DFT results

rVV10 run on Bi2Te3-type In2Te3 [R-3m], at 2 GPa finished: atomic volume = 30.7 Å3/atom [observed: In2Te3 (F-43m) at ambient pressure: volume 35.18 Å³/atom (diffraction)]
DFT (PBEsol) run on Mg1 Pd2 Zr1 [P4/mmm, tetragonal] (remark: without LO-TO splitting) finished: highest optical phonon frequency at Γ = 265 cm^-1
PET-OMat-S (machine-learned potential) run on Ir7 Pd2 [P-62m, hexagonal] finished: softest optical mode frequency at q = 0 (negative if unstable) = 70.12 cm^-1
r2SCAN-L run on WAs [P4/nmm], on the lattice of WSi finished: near-Fermi-level density of states (DOS, window half-width ≈ 0.2 eV) = 0.414 states/eV per atom, Fermi-surface average of vF = 6.852 10⁵ m/s
DFT (r2SCAN) run on Ni2 Si3 W1 [Pmc21, orthorhombic], (100) plane strained biaxially by -1.5% finished: longest W bond length in the first coordination shell = 2.818 angstrom, εzz (z normal to the (100) plane) = 1.295 %
PET-OMat-S (machine-learned potential) run on Pt3 Rh1 Si4 Sr2 [P-4m2, tetragonal] finished: elastic stiffness coefficient c44 = 62.42 GPa, Poisson's ratio (Voigt–Reuss–Hill average) = 0.345, polycrystalline longitudinal sound velocity = 4.339 km/s, polycrystalline transverse sound velocity = 2.108 km/s, Debye temperature from elastic constants = 267.3 K
DFT (PBEsol) run on Ru2 Y3 Zn4 [C2/m, monoclinic] finished: near-Fermi-level density of states (DOS, window half-width ≈ 0.2 eV) = 0.542 states/eV per atom
DFT (r2SCAN) run on Ba1 Ca1 Te2 [P4/mmm, tetragonal], fixed BaSrTe2 cell finished: elastic stiffness coefficient c33 = 60.88 GPa, elastic stiffness coefficient c44 = 14.64 GPa, Poisson's ratio (Voigt–Reuss–Hill average) = 0.214, polycrystalline longitudinal sound velocity = 3.400 km/s, polycrystalline transverse sound velocity = 2.050 km/s, Debye temperature from elastic constants = 195.6 K
PET-MAD-S 1.6 (machine-learned potential) run on Cl3 Ge1 Rb1 [Amm2, orthorhombic] finished: formation energy from the elements = -1.48 eV atom⁻¹
DFT (PBEsol) run on Rb1 Te1 [Pbam, orthorhombic] (remark: doubtful) finished: ⟨ε∞⟩ = 6.857, static refractive index n(0) averaged over directions = 2.619
DFT (LDA) run on Br3 K1 [R-3m, rhombohedral] finished: atomic volume = 42.4 Å3/atom
DFT (r2SCAN) run on Hf3NbRh12 [Im-3m], at 4 GPa finished: length of lattice vector a = 7.763 angstrom, mass per unit volume = 13.23 g/cm³, mean nearest-neighbour (NN) spacing = 2.730 angstrom, shortest Rh nearest-neighbour distance = 2.727 angstrom, longest Rh bond length in the first coordination shell = 2.763 angstrom, volumetric change = -1.535 %
DFT (PBEsol) run on PdAu [R-3m], +1.5% biaxial strain in the (11-20) plane finished: atomic volume = 16.0 Å3/atom
DFT (r2SCAN) run on MnNi6Zn [P-6m2] finished: length of lattice vector a = 5.034 angstrom, c-axis length = 4.075 angstrom, mass per unit volume = 8.772 g/cm³, mean nearest-neighbour (NN) spacing = 2.483 angstrom, shortest Ni nearest-neighbour distance = 2.458 angstrom, longest Ni bond length in the first coordination shell = 2.576 angstrom
DFT (r2SCAN) run on CdSn3Se4 [R-3m], R3m order with 12% unlike pairs finished: energy difference ΔE with respect to the R-3m ordered configuration = -5.398 meV atom⁻¹
DFT (LDA) run on Al6 Ba1 Mn1 [P4/mmm, tetragonal] finished: softest optical mode frequency at q = 0 (negative if unstable) = 103.4 cm^-1
DFT (r2SCAN) run on Ti3IrCo2 [P-3m1], +3% uniaxial strain along [1-100] finished: total magnetic moment per atom = 0.44 μ_B/atom
DFT (LDA) run on Ge2 O3 Zn1 [P21/m, monoclinic], fixed Sn2ZnO3 cell finished: electron effective mass m* = 0.59 m_0
DFT (PBEsol) run on Ag5 Cu1 [Cmmm, orthorhombic], (001) plane strained biaxially by -3% (remark: doubtful: the k-mesh, or the interpolation on it, may be too coarse) finished: near-Fermi-level density of states (DOS, window half-width ≈ 0.2 eV) = 0.266 states/eV per atom
HSE06@PBE run on Hg1 Na4 P2 [R-3m, rhombohedral], uniaxially strained by +0.75% along [0001] finished: calculated band gap = 1.59 eV
vdW-DF2 run on Al2 Ga3 N4 P1 [R3m, rhombohedral] finished: near-Fermi-level density of states (DOS, window half-width ≈ 0.2 eV) = 0.057 states/eV per atom
PET-OMat-S (machine-learned potential) run on F6 Pb1 Rb1 Rh1 [F-43m, cubic], at a pressure of 4 GPa finished: atomic volume = 14.4 Å3/atom
DFT (PBEsol) run on Ca3 O6 W1 [Fm-3m, cubic] (remark: doubtful) finished: electron effective mass m* = 0.83 m_0
DFT (PBEsol) run on Mg1 Se5 Te2 Zn6 [R3m, rhombohedral], (0001) plane strained biaxially by +1.6% finished: calculated band gap = 0.28 eV